DFT results

Formula	Space group	System	Theory	Remark	Result	experiment
ordered InSb0.5As0.5	P-4m2	-	r2SCAN	-	shear modulus (Hill average) 24.59 GPa; Young's modulus (Hill average) 63.32 GPa; elastic constant C11 87.15 GPa; elastic constant C12 22.92 GPa; elastic constant C13 38.69 GPa; elastic constant C33 71.91 GPa	-
As1 Ga1 In1 P1	R3m	-	SevenNet-0 (machine-learned potential)	without LO-TO splitting	highest zone-center phonon frequency 305 cm-1	-
ordered W0.8Mo0.2N	P-6m2	-	SevenNet-0 (machine-learned potential)	-	volume 10.4 Å³/atom	-
Ir1 Ni2 Pt1 Si4	Pm	-	LDA	-	density of states within about 0.2 eV of the Fermi level 0.278 states/eV per atom	-
S1 Te2 Zn3	P-3m1	-	PBEsol	doubtful: it includes the strain energy of another functional's geometry	formation energy -0.23 eV/atom	-
hafnium(IV) oxide (HfO2)	Pa-3	-	PBEsol	-	Poisson's ratio (Hill average) 0.317; longitudinal speed of sound in a polycrystal 6.163 km/s; transverse speed of sound in a polycrystal 3.191 km/s; elastic Debye temperature 473.1 K	HfO2 (P21/c): Debye temperature = 484 K (polycrystal, from elastic constants, from sonic-resonance elastic moduli); HfO2 (phase not stated): Poisson's ratio = 0.2
O2 Pb1 Se1 Sn1	I4mm	-	LDA	-	theoretical band gap 0.00 eV	-
Mg1 O6 Pb1 Zr2	Pmm2	-	SevenNet-0 (machine-learned potential)	-	volume 14.9 Å³/atom	-
Ge1 Mg2 O6 Sn1	R3	-	r2SCAN	-	mean electron effective mass 0.34 m_e	-
Hf1 Si8 Ti1 Zr2	Cm	-	PET-MAD-S 1.6 (machine-learned potential)	-	bulk modulus 126 GPa	-
β-trisilicon tetranitride	-	-2.4% biaxial strain in the (10-10) plane, other dimensions held	HSE06@PBE	-	theoretical smallest direct gap 6.358 eV	unstrained Si3N4 (Fd-3m): band gap = 4.85 eV (powder, soft X-ray emission and absorption)
Ge4 S1 Se2 Te1	Pm	-	rev-vdW-DF2	-	theoretical smallest direct gap 0.672 eV	-
chromium sesquioxide (Cr2O3)	R-3c	-2% biaxial strain in the (10-10) plane	PBEsol	-	volume 9.2 Å³/atom	unstrained Cr2O3 (R-3c): volume = 9.64 Å³/atom (diffraction)
Ag1 Au5	P2/m	-1.2% biaxial strain in the (001) plane	PBEsol	-	volume 16.8 Å³/atom	-
Al5 Cu1 Ni4	P4/m	-	TPSS	doubtful: the average over energy may be far from the value at the Fermi level itself, and can even change the other way	density of states within about 0.2 eV of the Fermi level 0.346 states/eV per atom	-
LaBiFe2O6	R3	-1% biaxial strain in the (0001) plane	PBE	-	volume 12.4 Å³/atom	-